Simulation summary

Experiment gives BaCrO4 (Pnma) a band gap of 2.63 eV. When barium chromate(VI) (Pnma) is calculated with vdW-DF-cx, the theoretical band gap is 2.9 eV.
In experiments on MgAl2O4 (Fd-3m), the refractive index is 1.72 (mean index). We ran r2SCANh on magnesium aluminum oxide spinel (Fd-3m) (remark: of the electrons alone, at long wavelengths) and found that its refractive index is 1.69 and its birefringence is 0.000.
In the lab, InF3 (R-3c) shows a = 5.419, c = 14.43 Å (VF3 type). We ran PBE0 on indium(III) fluoride (R-3c) and found that its lattice constant a is 5.631 Å and its lattice constant c is 14.373 Å.
In experiments on BaS (Fm-3m), a = 6.386 Å (rock salt). We ran r2SCAN on rock-salt BaS (Fm-3m) and found that its lattice constant a is 6.448 Å.
When CaSnSiO5 (C2/c) is calculated with BLYP, the isotropic shear modulus is 52.7 GPa, the isotropic Young's modulus is 135 GPa, the isotropic Poisson's ratio is 0.280, the elastic constant C11 is 136 GPa, the elastic constant C12 is 62.5 GPa and the elastic constant C13 is 52.3 GPa.
Experiment gives Y3Al5O12 (Ia-3d) a shear modulus of 115.7 GPa (ceramic), a Young's modulus of 283 GPa (garnet), a Poisson's ratio of 0.25 (single crystal), a C11 of 333 GPa (cubic) and a C12 of 111 GPa (single crystal). We ran HSE06 on YAG (Y3Al5O12) (Ia-3d) and found that its isotropic shear modulus is 113 GPa, its isotropic Young's modulus is 282 GPa, its isotropic Poisson's ratio is 0.247, its elastic constant C11 is 333 GPa, its elastic constant C12 is 112 GPa and its elastic constant C13 is 112 GPa.
We ran B3LYP on lithium nitrate (R-3c) and found that its theoretical band gap is 5.4 eV.
When SrSn2Se4 (Fdd2) (geometry optimized at the r²SCAN+rVV10 level) is calculated with B3LYP (remark: it relaxed far from the starting structure), the theoretical band gap is 2.3 eV.
When IrSe2 (Pnma) is measured, a = 20.94, b = 3.74, c = 5.93 Å (diffraction, on the paper's own axes). We ran AM05 on iridium(IV) selenide (Pnma) and found that its lattice constant a is 20.912 Å, its lattice constant b is 3.757 Å and its lattice constant c is 5.926 Å.
When K2PdSe10 (Pbam) is calculated with LDA, the theoretical band gap is 0.4 eV.
When BeTe (F-43m) is measured, a = 5.59 Å (zincblende). When B3 beryllium telluride is calculated with vdW-DF3-opt2, the lattice constant a is 5.638 Å.
When CuAl2O4 (Fd-3m) is calculated with revTPSS, the spin moment of Cu is 0.64 μB.
We ran optB86b-vdW on K3B6O10Br (R3m) and found that its theoretical band gap is 5.2 eV.
When AlSb (F-43m) is measured, the C44 is 41.5 GPa (300 K). We ran BLYP on aluminium antimonide (F-43m) and found that its elastic constant C33 is 70.6 GPa, its elastic constant C44 is 36.4 GPa and its elastic constant C66 is 36.4 GPa.
When CsAg5Te3 (P42/mnm) is measured, the volume is 27.51 Å³/atom (diffraction). We ran BLYP on CsAg5Te3 (P42/mnm) (remark: it relaxed far from the starting structure) and found that its volume is 33 Å³/atom.
We ran r2SCAN0 on Pb3BiV3O12 (Cc) and found that its theoretical band gap is 4.8 eV.